First-principles data

Mn$_2$Li$_6$GeF$_{18}$ (P321) was studied in r²SCAN, where its largest on-site spin moment equals 2.820 μ_B.
In the lab, TaVO5 (Pnma) at ambient pressure shows a volume of 16.19 Å³/atom (diffraction). Within r²SCAN, tantalum vanadium oxide (TaVO$_5$) (P2$_1$/m) (at 3 gigapascals) is found to have a V/N of 12.7 Å³/atom.
NbFeBi intermetallic (F$\bar{4}$3m) (keeping the NbFeSb lattice) was studied in r2SCAN+rVV10, where its largest on-site spin moment equals 0.000 μ_B.
Ta$_4$Co$_7$Cu intermetallic (C2/m) (ε$_{biax}$ = -0.5% in the (100) plane) was studied in EAM (force field), where its E$_{strained}$ − E$_{unstrained}$ equals 0.616 meV per atom and its average in-plane normal stress (+ tensile, − compressive) equals -1.544 GPa.